{"compound": "LuFe6Sn6", "space_group": "#191", "method": "GGA-PBE", "atomic volume [Å^3/atom]": 17.3}
{"compound": "TaNbO5", "space_group": "Pm", "system": "-1% uniaxial strain along [001]", "method": "DFT-LDA", "reciprocal of the direction-averaged inverse hole effective mass [m0]": 1.910, "strain-induced change in total energy [meV atom⁻¹]": 0.406, "σ (uniaxial, tension positive) [GPa]": -0.503}
{"compound": "InGa2AlTe4", "space_group": "#156", "method": "PET-OMat-S+D3(BJ) (machine-learned potential)", "remark": "without LO-TO splitting", "maximum zone-center phonon frequency (no LO-TO splitting) [cm⁻¹]": 376}
{"compound": "NaCl-type cadmium(II) telluride", "method": "rev-vdW-DF2", "atomic volume [Å^3/atom]": 28.9, "observed": "CdTe (F-43m): volume = 34.01 Å³/atom (diffraction)"}
{"compound": "Au3Se2", "space_group": "#113", "method": "PET-MAD-S 1.6 (machine-learned potential)", "atomic volume [Å^3/atom]": 22.7}
{"compound": "ordered Ti0.5Zr0.5S2", "space_group": "#156", "system": "+1.5% axial strain in the [11-20] direction", "method": "PBE+D3(BJ)", "average transverse strain [%]": -0.296}
{"compound": "LiCuMn2O4", "space_group": "#2", "method": "GGA-PBE", "theoretical bandgap [eV]": 0.28}
{"compound": "TiSiC2", "space_group": "#156", "method": "GW (G₀W₀@PBE)", "theoretical direct band gap [eV]": 1.781}
{"compound": "AlBNAs", "space_group": "R3m", "method": "PET-MAD-S 1.6 (machine-learned potential)", "elastic tensor component C11 [GPa]": 218.8, "elastic tensor component C12 [GPa]": 112.9, "elastic tensor component C13 [GPa]": 14.21, "elastic tensor component C33 [GPa]": 173.3, "elastic tensor component C44 [GPa]": -11.73}
{"compound": "NaGaF4", "space_group": "#63", "method": "GGA-PBEsol", "electron band mass [m0]": 0.67}
{"compound": "Cu2GaAlS4", "space_group": "#82", "method": "MACE-MPA-0 (machine-learned potential)", "atomic volume [Å^3/atom]": 19.0}
{"compound": "chalcopyrite silver gallium ditelluride", "method": "GGA-PBE", "density ρ [g/cm3]": 5.678, "mean nearest-neighbour distance [Å]": 2.711, "a [Å]": 6.406, "c-axis length [Å]": 12.34, "average distance from the Te site to its 4 nearest neighbors [Å]": 2.741, "observed": "density = 6.05 g/cm³ (chalcopyrite, X-ray), a = 6.301, c = 11.96 Å (chalcopyrite, 298 K)"}
{"compound": "ordered Zr0.25Ti0.75Re2", "space_group": "#156", "method": "GGA-PBEsol", "atomic volume [Å^3/atom]": 16.2}
{"compound": "OsSbS", "space_group": "#14", "system": "+3% axial strain in the [100] direction", "method": "HSE06@PBE", "theoretical direct band gap [eV]": 1.904, "observed": "unstrained OsSbS (P21/c): band gap = 1.2 eV (powder, 300 K, handbook value)"}
{"compound": "TaIr3O8", "space_group": "#65", "system": "-2.25% axial strain in the [001] direction", "method": "GGA-PBE", "a [Å]": 6.579, "lattice constant b [Å]": 6.688, "c-axis length [Å]": 6.149, "density ρ [g/cm3]": 10.87, "mean nearest-neighbour distance [Å]": 1.996, "shortest bond length from Ir to its first coordination sphere [Å]": 1.993}
{"compound": "ordered Si0.5Ge0.25Sn0.25", "space_group": "#115", "system": "under biaxial strain of -1% in the (001) plane", "method": "GGA-PBEsol", "remark": "doubtful: the gap is so narrow that the bands may be crossed or inverted", "theoretical bandgap [eV]": 0.12}